Computed values

Task: estimate the PBEsol result for manganese fluorotitanate (Fm-3m, No. 225) (-0.5% biaxial strain parallel to (111)).
Answer: a-axis length 7.896 Å, theoretical density 2.925 g/cm3, average distance from each atom to its closest neighbor 1.900 Å, shortest bond length from Mn to its first coordination sphere 2.073 Å, maximum first-shell bond length around manganese 2.073 Å and ε⊥ (normal to the (111) plane) 0.717 %
In experiments on unstrained MnTiF6 (VF3 type, R-3c), the density is 3.09 g/cm³ (powder, X-ray density).

Q: What does PBEsol give for Ag2SnSiTe4 (P1, No. 1)?
A: The a-axis length is 6.868 Å, the cell parameter along the b axis is 7.033 Å, the c-axis length is 9.907 Å, the theoretical density is 6.066 g/cm3, the average distance from each atom to its closest neighbor is 2.626 Å and the shortest bond length from Te to its first coordination sphere is 2.476 Å.

Task: estimate the r2SCAN+D3(BJ) result for C12H4Cl4S4 (P21/c, No. 14) (under an applied pressure of 1 GPa).
Answer: a-axis length 3.975 Å, cell parameter along the b axis 13.73 Å, c-axis length 12.09 Å, theoretical density 2.109 g/cm3, average distance from each atom to its closest neighbor 1.407 Å and shortest bond length from C to its first coordination sphere 1.080 Å
Experiment gives C12H4Cl4S4 (P21/c) a = 4.289, b = 13.968, c = 11.991 Å (single crystal, 123.1 K, single-crystal X-ray diffraction, on the paper's own axes).

Q: What does PBEsol give for MgCdZn2O4 (Pm)?
A: The a-axis length is 5.332 Å, the cell parameter along the b axis is 3.315 Å, the c-axis length is 5.820 Å, the theoretical density is 5.351 g/cm3, the average distance from each atom to its closest neighbor is 1.988 Å and the conventional unit cell angle β is 90.44 deg.

Task: estimate the r2SCAN+D3(BJ) result for Mo2ReS4Se2 (Cm, No. 8) (+1.5% biaxial strain parallel to (001)).
Answer: a-axis length 12.78 Å, cell parameter along the b axis 3.287 Å, c-axis length 9.677 Å, theoretical density 6.370 g/cm3, average distance from each atom to its closest neighbor 2.413 Å and shortest bond length from Se to its first coordination sphere 2.520 Å

Task: estimate the HSE06+D3 result for LiYBr4 (P2/m, No. 10) ([010] axis strained uniaxially by +1%).
Answer: a-axis length 6.775 Å, cell parameter along the b axis 4.114 Å, c-axis length 6.896 Å, theoretical density 3.768 g/cm3, average distance from each atom to its closest neighbor 2.771 Å and shortest bond length from Y to its first coordination sphere 2.738 Å

Q: What does HSE06 give for Sc2Ti2O7 (Fd-3m, No. 227) (under an applied pressure of 4 GPa)?
A: The a-axis length is 9.730 Å, the theoretical density is 4.293 g/cm3, the average distance from each atom to its closest neighbor is 1.969 Å, the shortest bond length from Sc to its first coordination sphere is 2.107 Å, the maximum first-shell bond length around scandium is 2.338 Å and the relative volume variation is -1.786 %.

Q: What does HSE06 give for Cd2ZnSSe2 (Cmc21, No. 36) ([100] axis strained uniaxially by +1.2%)?
A: The a-axis length is 12.75 Å, the cell parameter along the b axis is 7.185 Å, the c-axis length is 6.748 Å, the theoretical density is 5.158 g/cm3, the average distance from each atom to its closest neighbor is 2.466 Å and the shortest bond length from Se to its first coordination sphere is 2.480 Å.

Task: estimate the HSE06+D3 result for C20H24N4O10 (P-1, No. 2).
Answer: a-axis length 7.872 Å, c-axis length 12.58 Å, theoretical density 1.484 g/cm3, average distance from each atom to its closest neighbor 1.143 Å, shortest bond length from H to its first coordination sphere 0.980 Å and maximum first-shell bond length around hydrogen 1.093 Å
Experimentally, it has a = 7.981, b = 12.549, c = 12.711 Å (single crystal, 90 K, single-crystal X-ray diffraction, on the paper's own axes).

Task: estimate the r²SCAN result for TiTaRu3Al3 (Pmm2, No. 25).
Answer: a-axis length 3.178 Å, cell parameter along the b axis 4.278 Å, c-axis length 8.712 Å, theoretical density 8.593 g/cm3 and average distance from each atom to its closest neighbor 2.571 Å

Task: estimate the r2SCAN+D3(BJ) result for Sc2Sb2Se3Te3 (Pm, No. 6).
Answer: a-axis length 7.010 Å, cell parameter along the b axis 4.047 Å, c-axis length 10.28 Å, theoretical density 5.594 g/cm3, average distance from each atom to its closest neighbor 2.745 Å and conventional unit cell angle β 104.0 deg

Q: What does HSE06 give for Cd4ZnSe3STe (C2) (Imm2 order with 20% unlike pairs)?
A: The a-axis length is 6.076 Å, the cell parameter along the b axis is 30.53 Å, the c-axis length is 4.296 Å, the theoretical density is 5.373 g/cm3 and the average distance from each atom to its closest neighbor is 2.602 Å.

Q: What does r2SCAN+D3(BJ) give for Pt5S3Se6Te (P3m1, No. 156) (+2.25% biaxial strain parallel to (0001))?
A: The a-axis length is 3.796 Å, the c-axis length is 24.46 Å, the theoretical density is 9.099 g/cm3, the average distance from each atom to its closest neighbor is 2.509 Å, the shortest bond length from S to its first coordination sphere is 2.464 Å and the maximum first-shell bond length around sulfur is 2.487 Å.

Task: estimate the PBEsol result for Fe4IrAl5 (P4/mmm, No. 123) (+1.6% biaxial strain parallel to (001)).
Answer: a-axis length 2.929 Å, c-axis length 14.11 Å, theoretical density 7.551 g/cm3, average distance from each atom to its closest neighbor 2.496 Å, maximum first-shell bond length around aluminum 3.106 Å and ε⊥ (normal to the (001) plane) -1.439 %

Task: estimate the r²SCAN result for Ga3BP4 (P-4m2, No. 115) (ordered variant in P-4m2).
Answer: a-axis length 3.666 Å, c-axis length 10.65 Å, theoretical density 3.988 g/cm3 and average distance from each atom to its closest neighbor 2.242 Å

Q: What does r2SCAN+rVV10 give for SnZnSeTe (P63mc, No. 186)?
A: The a-axis length is 4.063 Å, the c-axis length is 16.68 Å, the theoretical density is 5.442 g/cm3 and the average distance from each atom to its closest neighbor is 2.629 Å.